Calculated properties

According to CHGNet 0.3.0 (machine-learned potential), CuPt-ordered Ga2PAs (R3m) (at 1.5 GPa) has a volume of 21.5 Å³/atom.
At the r2SCAN meta-GGA level, MgSrCaFeO6 (F-43m) shows a formation energy of -1.97 eV/atom.
At the PET-OMat-S (machine-learned potential) level, orthorhombic FeMoO4 (Cmcm, orthorhombic) (remark: without LO-TO splitting) shows a highest zone-center phonon of 860 cm-1. Measurements on FeMoO4 (C2/m) find a highest zone-centre phonon of 926 cm⁻¹ (nanostructure, Raman).
According to r2SCAN meta-GGA, trigonal K2TiN2 (P-3m1, trigonal) (biaxially strained by +1.2% in the (0001) plane) has a density of states within about 0.2 eV of the Fermi level of 0.471 states/eV per atom, an energy relative to the unstrained cell of 2.937 meV/atom and a mean in-plane stress, positive in tension of 2.113 GPa.